Simulation summary

We ran DFT (r2SCAN) on Be4ZrN4 in C2/c and found that its theoretical band gap is 2.86 eV.
We ran hybrid DFT (HSE06) on La4Ac2CuW2O13Cl5 in P-1 and found that its theoretical band gap is 3.35 eV.
We ran hybrid DFT (HSE06) on GeSi3 in P-3m1 and found that its theoretical band gap is 0.73 eV.
We ran G0W0 from HSE06 with spin-orbit coupling on MgSc2HfTe6 in P-31m (start: HSE06) and found that its theoretical band gap is 1.17 eV.
We ran hybrid DFT (HSE06) on Be2GeO4 in I-42d and found that its theoretical band gap is 6.02 eV.
We ran hybrid DFT (HSE06) on EuCu18In9Ga7HfO36 in P3m1 and found that its theoretical band gap is 0.00 eV.
When Rh14Pt11Sn3 in C2/m is calculated with DFT (r2SCAN), the theoretical band gap is 0.00 eV.
When TiSn6O8 in I-4 is calculated with DD-r2SCANH with spin-orbit coupling, the theoretical band gap is 3.15 eV.
We ran hybrid DFT (HSE06) on KYNb2Cl12 in P4/mcc and found that its theoretical band gap is 2.56 eV.
We ran DD-r2SCANH with spin-orbit coupling on BiZn6IO8F8 in P2/m and found that its theoretical band gap is 3.91 eV.
When beta-InSe is calculated with hybrid DFT (HSE06), the theoretical band gap is 1.08 eV. In the lab, it shows a band gap of 1.34 eV (single crystal, 17 K, optical absorption edge).
When Sm2Th2UO10 in R-3m is calculated with DFT (r2SCAN) (remark: 4f levels left out), the theoretical band gap is 1.67 eV.